We ran HSE06@PBE on stishovite (silica) in P42/mnm (+2.4% shear strain between [001] and [100]) and found that its calculated Eg is 7.14 eV. Measurements on unstrained SiO2 (P42/mnm) find an optical gap of 8.75 eV (single crystal, 290 K, optical absorption threshold).